First-principles data

compound & space group & system & method & remark & result & expt. \\
\hline
La$_2$NiZnC & P4/mmm & - & HSE & doubtful: a missing or small moment may come from starting with too little spin, or none & electronic DOS in a window of about ±0.2 eV centered on the Fermi energy 0.634 states/eV per atom & - \\
Ga5In3Sb8 & P3m1 & - & GGA-PBEsol & - & wavenumber of the lowest-lying optical phonon at the Brillouin zone centre (negative if imaginary) 19.51 1/cm & - \\
Zr$_2$AgCd & P4/mmm & - & rev-vdW-DF2 & - & wavenumber of the lowest-lying optical phonon at the Brillouin zone centre (negative if imaginary) 90.69 1/cm & - \\
ZnGeN$_2$ (zinc germanium nitride) & R$\bar{3}$m & - & HSE & - & computed band gap E$_g$ 2.15 eV & ZnGeN2 (Pna21): band gap 3.2 eV (powder, diffuse reflectance at room temperature) \\
Ag2ZnI4 & I-4 & - & PBEsol+D3(BJ) & - & atomic volume 31.6 Å^3/atom & - \\
ScAl$_2$N$_3$ & I$\bar{4}$m2 & -1% uniaxial deformation along [001] & GGA-PBEsol & - & computed band gap E$_g$ 2.34 eV & - \\
MgZnO$_2$ & P4/mmm & - & TASK & - & computed band gap E$_g$ 3.29 eV & Mg0.5Zn0.5O (alloy): band gap 4.5 eV (film, metastable solid solution) \\
BaCaBeSb$_2$ & Cmc2$_1$ & at 2 GPa & PET-MAD-S 1.6+D3(BJ) (machine-learned potential) & without LO-TO splitting & top zone-centre optical mode 392 1/cm & - \\
InGaN$_2$ & P3m1 & under uniaxial strain of -3% in the [0001] direction, other dimensions fixed & PET-OMAD-S (machine-learned potential) & - & E$_{strain}$ 11.59 meV atom⁻¹; tension-positive uniaxial stress -9.296 GPa & - \\
BaCuGa$_3$ & I4mm & in the BaCuSn$_3$ lattice & PBEsol+D3 & - & electronic DOS in a window of about ±0.2 eV centered on the Fermi energy 0.570 states/eV per atom & - \\
HfTaB4 & Immm & - & BEEF-vdW & - & atomic volume 9.5 Å^3/atom & - \\
YHfZr$_2$ & P4/mmm & - & PET-OMat-S (machine-learned potential) & - & elastic constant C$_{44}$ 36.55 GPa; Hill-averaged Poisson ratio 0.311; polycrystalline longitudinal elastic wave velocity v$_l$ 3.799 km s⁻¹; aggregate shear-wave velocity V$_S$ 1.988 km s⁻¹; Debye temperature Θ$_D$ from the average sound velocity 227.3 K & - \\
Y$_2$PdGa & P4/mmm & - & r²SCAN & - & electronic DOS in a window of about ±0.2 eV centered on the Fermi energy 0.539 states/eV per atom; average Fermi velocity 4.575 10⁵ m/s; direction-averaged Drude plasma frequency 3.873 eV; basal-plane Drude plasma energy ħω_p 4.080 eV; c-axis unscreened plasma energy 3.422 eV; orientationally averaged ρλ figure of merit 17.21 10⁻¹⁶ Ω m² & - \\
Ga$_3$AlAsSb$_3$ & P3m1 & - & HSE & without LO-TO splitting & top zone-centre optical mode 334 1/cm & - \\
BaSrNb$_2$O$_6$ & Fm$\bar{3}$m & at 7.5 GPa & r²SCAN & - & wavenumber of the lowest-lying optical phonon at the Brillouin zone centre (negative if imaginary) 70.97 1/cm & - \\
La2NiCu & Amm2 & - & GGA-PBEsol & - & bulk modulus B 51 GPa & - \\